CsInHgSe2 (space group Cmme)
functional: r2SCAN+SOC
remark: doubtful: the gap is so narrow that the bands may be crossed or inverted
computed smallest direct gap: 0.113 eV

LiCdInSe3 (space group Cm), +1% biaxial strain in the (010) plane
functional: optB88-vdW
computed smallest direct gap: 0.963 eV

chalcopyrite lithium indium selenide
functional: r2SCAN
computed smallest direct gap: 2.136 eV
measured: LiInSe2 (orthorhombic, Pna21): band gap 2.86 eV (direct)

CdTiSi2O7 (space group C2)
functional: GW (G₀W₀@HSE06)
computed smallest direct gap: 5.769 eV
median energy of the optical transitions: 12.00 eV

ZnGaAsS (space group R3m), +0.8% biaxial strain in the (0001) plane
functional: r2SCAN+D3(BJ)-ATM
computed smallest direct gap: 1.531 eV

C26H26S2 (space group P-1), at 4 GPa
functional: HSE06+D3(BJ)
remark: doubtful: the cell isn't fully relaxed
computed smallest direct gap: 2.865 eV
hole mass (harmonic mean over directions): 1.162 m_e

In2GaBNP3 (space group P1), +1% biaxial strain in the (010) plane
functional: evGW@r2SCAN
computed smallest direct gap: 0.699 eV

germanium-III, +1% biaxial strain in the (001) plane, other dimensions held
functional: HSE06
computed smallest direct gap: 0.933 eV
hole mass (harmonic mean over directions): 0.303 m_e
measured: unstrained Ge (Fd-3m): hole mass 0.3 m_e (298 K)

magnesium zirconate (space group R-3)
functional: HSE12s
computed smallest direct gap: 6.642 eV

ordered AlAs0.125P0.375Sb0.5 (space group C2)
functional: SOGGA11
computed smallest direct gap: 0.802 eV

cubic perovskite potassium niobate, +1% uniaxial strain along [001]
functional: vdW-DF-C09
computed smallest direct gap: 2.078 eV

orthorhombic bismuth(III) selenide
functional: HSE06
computed smallest direct gap: 1.516 eV
measured: Bi2Se3 (tetradymite, R-3m): band gap 0.27 eV (298 K)

ordered Zn0.6Hg0.4S0.8Te0.2 (space group Imm2), -1.6% biaxial strain in the (001) plane
functional: HSE06
computed smallest direct gap: 0.776 eV

tungsten triselenide (space group P4/mbm)
functional: HSE06
computed smallest direct gap: 1.217 eV

C3H5N3O8 (space group Cmc21), at 2 GPa
functional: HSE06+D3(BJ)
computed smallest direct gap: 5.580 eV

cadmium diarsenide (space group I4_122), +1% biaxial strain in the (110) plane
functional: mBEEF
computed smallest direct gap: 1.187 eV

C20H16Br2 (space group P-1), -0.75% biaxial strain in the (001) plane
functional: HSE06+D3
computed smallest direct gap: 4.362 eV
energy relative to the unstrained cell: 0.104 meV/atom
mean in-plane stress, positive in tension: -0.137 GPa

W3Se2Te4 (space group P-6m2)
functional: optB86b-vdW
computed smallest direct gap: 0.443 eV

H2Ca2O3 (space group P-3m1), +1.6% uniaxial strain along [11-20]
functional: HSE06
computed smallest direct gap: 5.567 eV
median energy of the optical transitions: 11.66 eV

InGaS3 (space group P6_1)
functional: PBEsol+D3(BJ)
computed smallest direct gap: 2.079 eV
measured: band gap 2.73 eV (imaging spectroscopic ellipsometry)

BaCu2Se2 (space group Pnma), +2.4% biaxial strain in the (001) plane, other dimensions held
functional: HSE06
computed smallest direct gap: 1.633 eV
measured: unstrained BaCu2Se2 (Pnma): band gap 1.63 eV (diffuse reflectance)

ordered LiSrAs0.75P0.25 (space group Pm), at 3 GPa
functional: HSE03
computed smallest direct gap: 1.464 eV

C34H44 (space group P-1)
functional: HISS
computed smallest direct gap: 2.338 eV

ordered Cd0.75Zn0.25S0.5Te0.5 (space group R3m), -1% biaxial strain in the (0001) plane
functional: TASK
computed smallest direct gap: 1.348 eV

CsKSnF6 (space group P312)
functional: PBEsol0
computed smallest direct gap: 8.524 eV

In4Al3As4P3 (space group R3m)
functional: LDA
computed smallest direct gap: 0.265 eV

Rb2BaSiSe4 (space group I-42m)
functional: HSEsol
computed smallest direct gap: 3.190 eV

ordered Ba0.5Ca0.5AgAs (space group P-3m1), +1.5% uniaxial strain along [11-20]
functional: AM05
remark: doubtful: the gap is so narrow that the bands may be crossed or inverted
computed smallest direct gap: 0.061 eV

C6H8N3O5Re (space group P-1), at 2 GPa
functional: HSE06+D3(BJ)
computed smallest direct gap: 4.336 eV

KTlIn2ICl3 (space group Pm)
functional: PBEsol
computed smallest direct gap: 2.079 eV

Na2ZnGeTe4 (space group I-4)
functional: HSE06
computed smallest direct gap: 2.090 eV
hole mass (harmonic mean over directions): 0.425 m_e

C3H5N9 (space group P-1)
functional: HISS
computed smallest direct gap: 5.348 eV
hole mass (harmonic mean over directions): 5.068 m_e